DFT results

| Compound | Symmetry | System | Theory | Remark | Result | measured |
|---|---|---|---|---|---|---|
| BaLuCuFeO₅ | P4mm | - | r2SCAN meta-GGA | not the ground state | unit cell dimension a 3.849 Å; c lattice constant 7.718 Å; ρ_calc 7.432 g cm⁻³; mean nearest-neighbor separation 2.062 Å | a = 3.85, c = 7.637 Å (diffraction) |
| ZrTi7N4 | Amm2 | +1.6% uniaxial strain along [100] | PET-OMat-S (machine-learned potential) | - | volume per atom 13.1 Å³/atom | - |
| Cs2AgCuBr6 | I4/mmm | +3% biaxial strain in the (001) plane, other dimensions held | HSE06 hybrid DFT | doubtful | computed minimum direct band gap 0.643 eV | - |
| Re₆CoNi | P6̄m2 | - | r2SCAN meta-GGA | - | density of states within about 0.2 eV of the Fermi energy 0.785 states/eV per atom | - |
| RhCu₃Al₆ | P3m1 | - | LAK | doubtful: the cell isn't fully relaxed | E_form -0.39 eV per atom | - |
| Hf₂MoC₂N | Imm2 | - | MS-PBEl | - | computed VBM–CBM gap 0.00 eV | - |
| Zr₁₀MoW | P1̄ | - | OFR2 | doubtful: it includes the strain energy of another functional's geometry | E_form 0.04 eV per atom | - |
| PoCl₂ | Fm3̄m | - | PBEsol+SOC | - | computed VBM–CBM gap 0.75 eV | - |